Calculated properties

crystal, symmetry, system, method, result
AgInSiSe4, I-4, -, r²SCAN+rVV10, E_f -0.5 eV per atom
MgO8P2Ti, "Pmc21, orthorhombic", -, r²SCAN+U, bulk modulus B0 61 GPa
γ-N3Nb4, -, isolated Os impurity, DFT (r2SCAN), ΔH_sol(Os) 2.56 eV; dissolution energy of osmium at saturation 2.59 eV; ΔV_rel(Os) -2.9 Å3
wolframite-type NbO4Sc, "P2/c, monoclinic", cobalt at an interstitial site, DFT (r2SCAN), binding energy of an extra cobalt atom to the host lattice -2.66 eV; effective volume of one added cobalt atom 8.8 Å3; net spin moment change of the simulation cell after inserting one cobalt atom 1 μB
wolframite-type MgWO4, P2/c, -, DFT (r2SCAN), depth of the hole polaron level 1.91 eV; self-trapped hole (STH) binding energy 0.712 eV
ordered W0.6875Mo0.3125, "Pm, monoclinic", pH: 7, "a Pourbaix diagram (r²SCAN, with tabulated energies of ions and oxides)", "Pourbaix decomposition energy at pH 7 and 0 V 0.76 eV per atom; mole fraction of constituent elements other than O and H leached or evolved as gas at 0 V, pH 7 69 %; volume of oxygen-bearing solid decomposition products relative to the original volume at 0 V and pH 7 0.6"
In3N4Y(11-1) slab, "Cm, monoclinic", -, DFT (r2SCAN), specific surface energy 1.3 J m⁻²
HgSe4SnTl2, "I-42m, tetragonal", carriers: electrons, "HSE06 with spin-orbit coupling where it matters, at 300 K", n-type DOS effective mass md* at the HSE06 level 0.51 m_e